We ran DFT-LDA on Br₃CsK₂ (space group P-3m1, no. 164) (remark: doubtful: it includes the strain energy of another functional's geometry) and found that its formation energy from the elements is -1.97 eV atom⁻¹.
When AlAu₂Cu₉ (space group P-3m1, no. 164) is calculated with WC, the formation energy from the elements is -0.06 eV atom⁻¹.
We ran SevenNet-0 (machine-learned potential) on HfTiCoNi (space group Amm2) and found that its formation energy from the elements is -0.46 eV atom⁻¹.
We ran DFT-LDA on GeHfO₈Zr₂ (space group Cmm2, no. 35) (remark: doubtful: it includes the strain energy of another functional's geometry) and found that its formation energy from the elements is -3.35 eV atom⁻¹.
When GaSeF (space group P21/m) is calculated with r²SCAN+D3(BJ), the formation energy from the elements is -1.51 eV atom⁻¹.
When Ag₇Ni (space group Fm-3m, no. 225) is calculated with r2SCAN meta-GGA, the formation energy from the elements is 0.12 eV atom⁻¹.
We ran DFT-LDA on AlCuIr₂ (space group Fm-3m, no. 225) and found that its formation energy from the elements is -0.37 eV atom⁻¹.
We ran r2SCAN meta-GGA on AgInTe2 (space group R3m) and found that its formation energy from the elements is -0.31 eV atom⁻¹. Experiment gives AgInTe2 (I-42d) a formation enthalpy of -115 kJ/mol (at 298 K, by electromotive force measurements).